First-principles data

When bismuth on the manganese site (BiMn) in tetragonal MnS in I-4m2 (1 out of 16) is calculated with r2SCAN, the lattice constant a is 3.962 Å, the lattice constant c is 5.561 Å, the mean distance from the doped site to its 4 nearest neighbours is 2.749 Å and the change in volume per atom is 2.514 %. When the trigonal AsCd₂Cl (11-20) surface in P3m1 (9.0 Å thick film) is calculated with HSE06, the ionization energy is 5.53 eV. We ran PBEsol+D3(BJ) on tellurium on the bromine site (TeBr) in trigonal AsBr₃Cl₂Mg₄ in P31m (1 out of 9) and found that its net spin moment of the cell is 1 μB and its largest spin moment on one atom is 0.365 μB. When monoclinic C₆Mo₃NbTa₄ in Pm is calculated with PBEsol, the mean distance from Nb to its 3 nearest neighbours is 2.199 Å and the mean distance from Mo to its 3 nearest neighbours is 2.103 Å. When the tetragonal HfO₂ (100) surface (10.7 Å thick film) is calculated with PBE (remark: doubtful: it includes the strain energy of another functional's geometry), the surface energy is 1.08 J/m2. We ran PBE on wurtzite AlSb in P63mc and found that its lattice constant a is 4.395 Å, its lattice constant c is 7.232 Å, its density is 4.084 g/cm³, its mean distance to the nearest neighbour is 2.696 Å and its shortest distance between two atoms is 2.696 Å. Experimentally, AlSb (zincblende, F-43m) has a density of 4.22 g/cm³. When the (001) surface of MgO in Fm-3m (8.5 Å film) is calculated with PBEsol+D3(BJ), the calculated smallest direct gap is 3.574 eV. Experiment gives bulk MgO (Fm-3m) a band gap of 7.83 eV. When the monoclinic Ga₃InN₄ (010) surface in Cm (4.9 Å thick film) is calculated with PBEsol, the electron affinity is 4.61 eV. When the cubic Li₂S (110) surface (4.0 Å thick film) is calculated with r2SCAN, the surface energy is 0.54 J/m2. When monoclinic AgInSn in Cm is calculated with PET-OMat-S (machine-learned potential), the shear modulus (Hill average) is 6.31 GPa, the Young's modulus (Hill average) is 18.11 GPa, the Poisson's ratio (Hill average) is 0.436, the longitudinal speed of sound in a polycrystal is 2.653 km/s, the transverse speed of sound in a polycrystal is 0.896 km/s and the elastic Debye temperature is 105.1 K. We ran PBE+D3(BJ) on a 2D sheet of CdI2-type Br₂Mg in P-3m1 (2-layer slab) and found that its ionization energy is 7.31 eV. We ran PBEsol on the (11-20) surface of MnSiSb2 in P3m1 (4.0 Å film) and found that its net magnetic moment is 1.23 μB/atom. When rhombohedral B₂TaW in R-3m is calculated with PBE, the density of states within about 0.4 eV of the Fermi level is 0.339 states/eV per atom. When the (010) surface of TiMo2 in Fmmm (4.6 Å film) is calculated with PBE, the surface energy is 2.45 J/m2. When NbW2S5Se in Cm is calculated with MS2, the density of states within about 0.2 eV of the Fermi level is 0.347 states/eV per atom. We ran PW91 on monoclinic C₃Hf₂Ti in P2/m and found that its density of states within about 0.4 eV of the Fermi level is 0.150 states/eV per atom. We ran PBE on the orthorhombic MnO₄V (100) surface in Pmn2₁ (5.7 Å thick film) and found that its largest spin moment on one atom is 2.980 μB. We ran MACE-MPA-0 (machine-learned potential) on Mo3CP2 in R32 and found that its formation energy is -0.28 eV/atom. When rhombohedral N₂TiZr in R-3m is calculated with PBE, the density of states within about 0.4 eV of the Fermi level is 0.411 states/eV per atom. When the orthorhombic BaO₂S₂SrZn₂ (010) surface in Amm2 (7.7 Å thick film) is calculated with PBE, the ionization energy is 4.22 eV. We ran PBEsol on the (11-20) surface of Nb2CN in R-3m (9.4 Å film) and found that its density of states within about 0.2 eV of the Fermi level is 0.485 states/eV per atom. When the rhombohedral C₂NbV (10-10) surface in R-3m (4.4 Å thick film) is calculated with BLYP (remark: doubtful: it includes the strain energy of another functional's geometry), the surface energy is 2.82 J/m2. When a neutral Se-on-Te antisite in Cd2SeTe in R3m (under -1.2% of biaxial strain in the (0001) plane ({111} on the underlying cubic axes), 28-atom cell) is calculated with LAK, the calculated widest gap near the Fermi level is 0.837 eV and the calculated gap between filled and empty levels is 0.837 eV. When the hexagonal Si₂W (0001) surface in P6₂22 (11.0 Å thick film) is calculated with WC (remark: doubtful: it includes the strain energy of another functional's geometry), the surface energy is 2.13 J/m2. When the (110) surface of ScTaRuFe in P4mm (8.7 Å film) is calculated with PBEsol, the density of states within about 0.2 eV of the Fermi level is 0.861 states/eV per atom, the spin polarisation near the Fermi level is -19.73 % and the largest spin moment on one atom is 0.718 μB. When the monoclinic Al₂As₅Ga₃ (010) surface in Cm (4.0 Å thick film) is calculated with PBEsol, the surface energy is 0.61 J/m2. We ran PBE+D4 on the trigonal AgAu₃In (11-20) surface in P3m1 (9.2 Å thick film) and found that its work function is 4.62 eV. When the cubic Fe (001) surface in Fm-3m (18.7 Å thick film) is calculated with r2SCAN+rVV10 (remark: doubtful), the work function is 5.06 eV. When Fe (Im-3m) is measured, the work function is 4.67 eV ((001) face). When a neutral bromine monovacancy (VBr) in a sheet of Br₂Ca (36-site supercell) is calculated with r2SCAN (remark: doubtful), the electron affinity is 2.87 eV. We ran PBE on the tetragonal Al₂GaN₄Sc (110) surface in P4mm (10.7 Å thick film) and found that its electron affinity is 3.10 eV. When monoclinic Ge₃Pb₂SiSn₆ in C2 is calculated with PBE, the formation energy is 0.12 eV/atom. When a (110) slab of Au₃CuIn₂ (about 8 Å thick, with gallium in place of the outermost indium) is calculated with PBEsol, the mean distance to the nearest neighbour is 2.711 Å, the height between the outermost atoms is 5.009 Å and the distance from a replaced site to the nearest atom of the rest of the film is 2.659 Å.